Simulation summary

Calculations on Bi2S3 (bismuth(III) sulfide) (R-3m) (-0.75% biaxial strain in the (0001) plane) with optB88-vdW yield a cell volume per atom of 27 Å^3/atom. Experiment gives unstrained Bi2S3 (Pnma) a volume of 25.36 Å³/atom (diffraction).
Calculations on SnSi3C2Ge2 (Cm) (+0.5% biaxial strain in the (001) plane) with PBE yield a cell volume per atom of 17 Å^3/atom.
With PBE, we obtain for Hg5S3Se2 (R3m) a cell volume per atom of 29 Å^3/atom.
With CHGNet 0.3.0+D3(BJ) (machine-learned potential), we obtain for delta-gallium selenide (+1.2% biaxial strain in the (0001) plane) a cell volume per atom of 24 Å^3/atom. As measured, unstrained GaSe (P63mc) has a volume of 24.41 Å³/atom (diffraction).
Calculations on NaLuS2 (R-3m) with PET-MAD-S 1.6+D3(BJ) (machine-learned potential) yield a cell volume per atom of 21 Å^3/atom. When NaLuS2 (R-3m) is measured, the volume is 21.49 Å³/atom (293 K, diffraction).
With PET-MAD-S 1.6 (machine-learned potential), we obtain for TaNbMoP3 (P3m1) (+2% biaxial strain in the (0001) plane) a cell volume per atom of 16 Å^3/atom.
With PET-OMAD-S (machine-learned potential), we obtain for GeSi5 (P-3m1) a cell volume per atom of 20 Å^3/atom.
Calculations on MoFeGa2Ge2 (P-4m2) (+1.6% uniaxial strain along [100]) with PET-OMat-S (machine-learned potential) yield a cell volume per atom of 16 Å^3/atom.
With GFN1-xTB (tight binding), we obtain for W2S3Se (P3m1) (at 3 GPa) a cell volume per atom of 17 Å^3/atom.
With PBE, we obtain for MgZnO2 (R3m) (+1.2% uniaxial strain along [11-20]) a cell volume per atom of 12 Å^3/atom.
Calculations on Cu2SnS3 (dicopper tin trisulfide) (Cc) with r²SCAN yield a cell volume per atom of 20 Å^3/atom. Experimentally, Cu2SnS3 (Cc) has a volume of 20.11 Å³/atom (diffraction).
Calculations on cubic aluminum nitride (F-43m) with r²SCAN yield a cell volume per atom of 10 Å^3/atom. Experiment gives AlN (P63mc) a volume of 10.43 Å³/atom (diffraction).
With PET-OMat-S (machine-learned potential), we obtain for ilmenite magnesium titanate a cell volume per atom of 11 Å^3/atom. Experimentally, MgTiO3 (R-3) has a volume of 10.25 Å³/atom (diffraction).
Calculations on CsCl-type rhodium aluminide with PBEsol yield a cell volume per atom of 13 Å^3/atom.
Calculations on Cu3Sn (P-6m2) with RPBE yield a cell volume per atom of 17 Å^3/atom. Experimentally, Cu3Sn (Cmcm) has a volume of 14.29 Å³/atom (293 K, diffraction).
With PBE, we obtain for ZrTiGe2 (Pmma) a cell volume per atom of 18 Å^3/atom.